Calculated properties

compound; symmetry; system; method; remark; result; measured
ordered In₀.₂₅Ga₀.₇₅N; Pm; neutral vacancy on the nitrogen sublattice (VN) (site 3 of 4), 32-atom host supercell, chemical potentials taken from the elemental phases; MACE-MPA-0 (machine-learned potential); -; defect formation energy 2.66 eV; -
rock-salt ScSb(001) surface; Fm3̄m; film thickness 14.7 Å; GGA-PBEsol; -; work function 4.18 eV; -
AuIn2; P4/nmm; (100) surface, 5.3 Å film; GGA-PBE; -; "mean distance to the nearest neighbour 2.961 Å; distance between the film's outermost nuclei 3.947 Å; shortest distance between two atoms 2.825 Å"; -
Ge₂SiN₄; P2₁/m; -; DFT-LDA; -; theoretical band gap 2.79 eV; -
Cu2PBr; R3m; -; PET-MAD-S 1.6 (machine-learned potential); without LO-TO splitting; top optical phonon 374 cm-1; -
ordered NiGe₀.₅Si₀.₅; Pmc2₁; -; r²SCAN+rVV10; doubtful: it includes the strain energy of another functional's geometry; energy of formation -0.36 eV/atom; -
ordered Mg₀.₂₅Zn₀.₇₅O; Pm3̄m; -; PBE+D3(BJ); -; "theoretical widest gap near the Fermi level 1.009 eV; theoretical gap between filled and empty levels 1.009 eV"; Mg0.25Zn0.75O (alloy, P63mc): band gap 3.83 eV (film, optical absorption)
GaS; R3̄m; freestanding sheet, 1-layer slab; DFT-LDA; -; electron affinity 3.98 eV; -
HfCl₄; P2/c; -; optB88-vdW; -; energy of formation -2.11 eV/atom; formation enthalpy -991.6 kJ/mol, or -2.055 eV/atom
ordered Ga₀.₅Al₀.₅P; Pmn2₁; neutral vacancy on the gallium sublattice (VGa), cell size N_atoms = 32; HSE; doubtful; net spin moment of the cell 3 μB; -
Cs2PtH6; Fm-3m; -; GGA-PBEsol; -; energy of formation -0.44 eV/atom; -
PbSnSTe(112̄0) surface; R3m; film thickness 4.3 Å; GGA-PBE; -; ionization energy 4.50 eV; -
SnPtSSe3; P3m1; Bi substituting for S, 1 in 4; PBE+D3(BJ); -; substitution energy 1.40 eV; -
face-centered cubic Co(111) surface; -; film thickness 12.2 Å; optB88-vdW; -; theoretical band gap 0.00 eV; bulk Co (A1, Fm-3m): band gap 0 eV (metallic, no gap)
NbSTe; R3m; freestanding sheet, 2 layers thick; DFT-LDA; doubtful; work function 5.45 eV; -
MoW₂S₃Se₃; -; freestanding sheet; GFN1-xTB (tight binding); doubtful: the cell and its end members may not have kept one structure; energy of mixing from WSSe and MoSSe as such sheets -0.902 meV/atom; -
bcc Mo(111) surface; -; film thickness 5.4 Å; spline MEAM (force field); -; surface energy 3.18 J/m2; Mo (bcc, Im-3m): mean surface energy 2.2 J/m²
ZrMoIr₂Si₂; Pmn2₁; -; r²SCAN; -; "lattice constant a 3.803 Å; lattice constant b 6.476 Å; lattice constant c 7.325 Å"; -
ordered Cd₀.₅Hg₀.₅Te; -; (112̄0) slab, parent-cubic {110} orientation, thickness of about 9 Å, with replacement of the outermost tellurium by selenium; HSE; -; electron affinity 4.36 eV; -
Bi₂O₂Se(101) surface; I4/mmm; film thickness 7.4 Å; GGA-PBEsol; -; surface energy 0.47 J/m2; -
arsenopyrite FeAsS(001) surface; -; film thickness 5.3 Å; GGA-PBE; doubtful; "mean distance to the nearest neighbour 2.212 Å; distance between the film's outermost nuclei 3.448 Å; shortest distance between two atoms 2.166 Å"; -
fluorite EuF₂; -; -; GGA-PBEsol; -; volume 15.8 Å³/atom; volume 16.23 Å³/atom (diffraction)
FeTi₂S₄(110) surface; C2/m; film thickness 9.5 Å; PET-OMat-S (machine-learned potential); -; surface energy 0.70 J/m2; -
CeLaTe₆; Amm2; freestanding sheet, 1-layer slab; r²SCAN; -; work function 5.04 eV; -